First-principles data

C6H4ClNO (P21) / r2SCAN+D4 / cell volume per atom 12 Å^3/atom
LiBa2CuAs2 (P-6m2) / r²SCAN / cell volume per atom 26 Å^3/atom
YCoIn5 (P4/mmm, No. 123), +2.4% [001] uniaxial strain / r²SCAN / cell volume per atom 22 Å^3/atom
WNb6 (I4/mmm) / r²SCAN / cell volume per atom 18 Å^3/atom
Sn7Se6Te (C2/m) / GGA-PBEsol / cell volume per atom 27 Å^3/atom
CdHg3MgTe5 (R3m), at 3 GPa / GGA-PBEsol / cell volume per atom 32 Å^3/atom
HP1-silicon(IV) sulfide / rev-vdW-DF2 / cell volume per atom 23 Å^3/atom [measured: SiS2 (I-42d): volume = 21.34 Å³/atom (diffraction)]
Pd2AlSi (P21/c, No. 14) / r²SCAN / cell volume per atom 15 Å^3/atom
Rb2CaMgSb2 (P-4m2, No. 115), -0.5% [001] uniaxial strain / GGA-PBEsol / cell volume per atom 36 Å^3/atom
FrKLuAgCl6 (F-43m, No. 216) / PET-MAD-S 1.6 (machine-learned potential) / cell volume per atom 29 Å^3/atom
Zr6RuSe (P-1, No. 2) / HSE / cell volume per atom 22 Å^3/atom
Cr3GaC2 (P63/mmc), +1% uniaxial strain along [11-20] / PET-OMat-S (machine-learned potential) / cell volume per atom 10 Å^3/atom